DFT results

Bi2MnTe4 [R-3m] / PBE0 / length of lattice vector a 4.334 angstrom / unit-cell parameter c 42.860 angstrom [expt.: a = 4.334, c = 40.931 Å (room-temperature powder XRD)]
AuCu3-type YPd3 / DFT (LDA) / magnetization M 0.00 μ_B/atom